First-principles data

At the r2SCAN level, Ti8C3N4 in C2/m shows a shear modulus of 182 GPa and a Young modulus of 442 GPa. At the r2SCAN level, Bi2O2S in Pnnm shows a shear modulus of 30 GPa and a Young modulus of 77 GPa. At the r²SCAN+rVV10 level, SnIrLi2 in F-43m shows a shear modulus of 37 GPa and a Young modulus of 100 GPa. According to r2SCAN, Y13Co2 in C2/m has a shear modulus of 26 GPa and a Young modulus of 64 GPa. In the lab, Ti5Si3 (P63/mcm) shows a shear modulus of 96 GPa (single crystal, Hill average of elastic constants measured by resonance) and a Young's modulus of 235 GPa (polycrystal, nanoindentation at 50 mN). According to r2SCAN, Mn5Si3-type Ti5Si3 has a shear modulus of 103 GPa and a Young modulus of 250 GPa. According to r2SCAN, InS in Pnnm has a shear modulus of 19 GPa and a Young modulus of 47 GPa. According to r2SCAN, NiLaSb in P63/mmc has a shear modulus of 34 GPa and a Young modulus of 91 GPa. According to r²SCAN+rVV10, Ga2BaTe4 in P4/nbm has a shear modulus of 15 GPa and a Young modulus of 38 GPa. At the r2SCAN level, α-V2Zn3O8 shows a shear modulus of 52 GPa and a Young modulus of 138 GPa. At the r2SCAN level, Ti3C2N in Immm shows a shear modulus of 214 GPa and a Young modulus of 510 GPa. According to r2SCAN, V2U2O11 in P21/c has a shear modulus of 21 GPa and a Young modulus of 55 GPa. At the r2SCAN level, Ni4CaAs3 in Pnma shows a shear modulus of 34 GPa and a Young modulus of 91.7 GPa.